Simulation summary

barium magnesium gallium nitride (BaMg2Ga2N4) (Cm) by DFT-HSE06 -> calculated energy gap 3.15 eV
Cs3Au(CN)2 (P-3m1) by DFT-HSE06 -> calculated energy gap 3.75 eV
Li3VO4·8H2O (P1) by evGW0 -> calculated energy gap 7.73 eV
CuBe3 intermetallic (P3m1) by DFT-PBE -> calculated energy gap 0.00 eV
I7Cl (P1) by DFT-HSE06 -> calculated energy gap 1.92 eV
hexagonal triuranium octoxide by r2SCAN+rVV10 -> calculated energy gap 0.00 eV [measured: U3O8 (Amm2): band gap 1.89 eV (film, UV-vis spectroscopy)]
Na2SiS3 (Cmc21) by DFT-HSE06 -> calculated energy gap 4.19 eV
cesium tantalum sulfide (CsTaS3) (P63mc) by DD-r2SCANH with spin-orbit coupling -> calculated energy gap 1.48 eV